Calculated properties

HSE06@PBE run on K3Sb [P63/mmc], +2% biaxial strain in the (0001) plane, other dimensions held finished: calculated E_gap = 0.90 eV; vs experimental value: K3Sb (hexagonal, Na3As type, P63/mmc): band gap 1.1 eV (n-type)
r2SCAN run on ordered Ga₁.₅Al₀.₅O₃ [#146] finished: calculated E_gap = 4.14 eV; vs experimental value: Ga1.5Al0.5O3 (alloy, monoclinic beta, C2/m): band gap 5.15 eV (film, XPS energy loss onset)
r2SCAN run on CsF [F-43m] finished: calculated E_gap = 5.24 eV; vs experimental value: CsF (rock salt, Fm-3m): band gap 9.8 eV (mostly low-temperature values)
PBE0@PBE run on ordered SnGe₀.₅Si₁.₅N₄ [#6] finished: calculated E_gap = 4.01 eV
HSE06@PBE run on Sn3SiO8 [R-3], -1.5% biaxial strain in the (10-10) plane finished: calculated E_gap = 2.78 eV
HSE06 run on YInTe₂Cl₂, two-dimensional (2D) nanosheet, +1.2% biaxial strain in its plane finished: calculated E_gap = 2.73 eV
r²SCAN+D3(BJ) run on CuC₅N₃H₄S [#4] finished: calculated E_gap = 1.47 eV
r2SCAN run on In3ScAl2N6 [P31m] finished: calculated E_gap = 1.71 eV